DFT results

PBEsol predicts that tetragonal SnZr₂Ca₃O₉ (P4/mmm) (P = 3 GPa) has a volume of 13 Å³/atom.
PBE+D3(BJ) gives trigonal ordered Cd₀.₅Zn₀.₅S (P3m1) a volume of 22 Å³/atom.
MACE-MPA-0 (machine-learned potential) predicts that monoclinic PdPtTi₂Si₄ (Pm) has a volume of 15 Å³/atom.
PBEsol gives orthorhombic silicon(IV) oxide (SiO₂) (Ama2) a volume of 16 Å³/atom. Experiment gives SiO2 (P3221) a volume of 13.03 Å³/atom (diffraction).
PBEsol predicts that monoclinic ordered In₀.₅Ga₀.₂₅Al₀.₂₅Sb (Pm) (+0.8% equibiaxial strain in (100)) has a volume of 32 Å³/atom.
r²SCAN predicts that beta-molybdenum monoboride has a volume of 10 Å³/atom. In the lab, MoB (I41/amd) shows a volume of 10.23 Å³/atom (diffraction).
LDA gives tetragonal zirconium silicon sulfide (ZrSiS) (P4/nmm) a volume of 16 Å³/atom. Experimentally, it has a volume of 16.95 Å³/atom (diffraction).
PET-OMAD-S (machine-learned potential) predicts that TiGeSi2N4O2 (P1) (+1% uniaxial strain along [010]) has a volume of 14 Å³/atom.
PBE+D3(BJ) gives monoclinic ordered SnS₁.₅Se₀.₅ (Cm) (P = 3 GPa) a volume of 22 Å³/atom.
PET-OMat-S (machine-learned potential) predicts that trigonal Al₂GaSb₃ (P3m1) has a volume of 30 Å³/atom.
LDA gives rhombohedral ordered Ga₀.₂Al₀.₈As (R3m) (+1.2% [0001] uniaxial strain) a volume of 22 Å³/atom.
PET-OMAD-S (machine-learned potential) predicts that monoclinic Pd₂PtZrGe₂ (P2/m) has a volume of 16 Å³/atom.
PET-OMAD-S (machine-learned potential) gives w-boron nitride (P6₃mc) a volume of 6 Å³/atom. Experimentally, BN (F-43m) has a volume of 5.91 Å³/atom (diffraction).
PBE predicts that LuPrSn6 (P4/mmm) (+1.6% biaxial strain in the (001) plane) has a volume of 27 Å³/atom.
PBE predicts that tetragonal VTa₂C₃ (I4/mmm) has a volume of 11 Å³/atom.
PBEsol gives Al (Fm-3m) (+2% uniaxial strain along [111]) a volume of 16 Å³/atom. In the lab, unstrained Al (Fm-3m) shows a volume of 16.41 Å³/atom (diffraction).
PBE+D3(BJ) gives rhombohedral zinc tin trioxide (ZnSnO₃) (R3c) (+1% equibiaxial strain in (0001)) a volume of 12 Å³/atom.
rSCAN gives B3 aluminium antimonide a volume of 30 Å³/atom. When it is measured, the volume is 28.86 Å³/atom (diffraction).
SevenNet-0+D3(BJ) (machine-learned potential) predicts that cubic silver metaniobate (AgNbO₃) (Fd3̄m) has a volume of 14 Å³/atom. When AgNbO3 (Pbcm) is measured, the volume is 12.15 Å³/atom (292 K, diffraction).
SevenNet-l3i5 (machine-learned potential) gives RhCo2 (P-3m1) (+2% biaxial strain in the (0001) plane) a volume of 12 Å³/atom.
SevenNet-l3i5 (machine-learned potential) gives Gd2TiAlO6 (P4/mmm) a volume of 11 Å³/atom.
SevenNet-0 (machine-learned potential) gives Li2HgSiTe4 (I-42m) a volume of 31 Å³/atom.
PET-OMat-S (machine-learned potential) predicts that NiAs-type aluminum monophosphide (+1% equibiaxial strain in (0001)) has a volume of 16 Å³/atom.
RPBE gives wurtzite gallium(III) antimonide (P6₃mc) a volume of 32 Å³/atom.
TPSS predicts that wurtzite CdTe (P63mc) has a volume of 36 Å³/atom. Experimentally, CdTe (F-43m) has a volume of 34.01 Å³/atom (diffraction).
PBE gives CoAl2 (I4/mmm) a volume of 13 Å³/atom.
LAK predicts that orthorhombic ordered Sc₀.₅In₀.₂₅Al₀.₂₅N (Cmmm) (-1% [100] uniaxial strain) has a volume of 11 Å³/atom.
PBE+U gives tetragonal Ir₄Eu₂BaSi₁₆ (I4/mmm) a volume of 18 Å³/atom.
PET-OMat-S (machine-learned potential) gives trigonal Ni₅Pt₃Ge₂Si₂ (P3m1) a volume of 13 Å³/atom.
PBE predicts that tetragonal NbHfSe₄ (P4̄m2) has a volume of 23 Å³/atom.
PBEsol gives MgCd2ZnO4 (P3m1) (-2.4% biaxial strain in the (10-10) plane) a volume of 14 Å³/atom.
PET-OMat-S (machine-learned potential) predicts that orthorhombic Ni₃Fe₂Mn (Pmma) has a volume of 11 Å³/atom.